Calculations on PtTeS [P3m1] with HSE yield a theoretical band gap of 0.00 eV. With HSE06+D3, we obtain for Bi2YO2Cl5 [Cmcm] a theoretical band gap of 3.46 eV. With DD-r2SCANH, we obtain for Al2Mg2O5 [P-3m1] a theoretical band gap of 5.74 eV. With r2SCAN+rVV10, we obtain for SnTa2O7 [I-4m2] a theoretical band gap of 3.24 eV. With r²SCAN, we obtain for ZrRuSb [F-43m] a theoretical band gap of 0.00 eV. With r2SCAN+rVV10, we obtain for LaBa2N2 [R-3m] a theoretical band gap of 0.00 eV. With r²SCAN, we obtain for Mg4O3Cl2 [P-3m1] a theoretical band gap of 3.56 eV. With HSE, we obtain for RbGeCl3 [R3m] a theoretical band gap of 2.04 eV. Experimentally, RbGeCl3 (P21/m) has an optical gap of 3.9 eV (powder, UV-visible absorption edge). Calculations on Cs2TaVO6 [P21] with HSE yield a theoretical band gap of 4.99 eV. Calculations on NbGeSb [P4/nmm] (no spin) with r2SCAN+rVV10 yield a theoretical band gap of 0.00 eV. Calculations on CuTmSi [P6_3/mmc] with r²SCAN (remark: 4f levels left out) yield a theoretical band gap of 0.00 eV. Calculations on AlGaO3 [Pna2_1] with r²SCAN yield a theoretical band gap of 4.23 eV. When AlGaO3 (alloy, R-3c) is measured, the band gap is 6.45 eV (film, XPS energy-loss onset).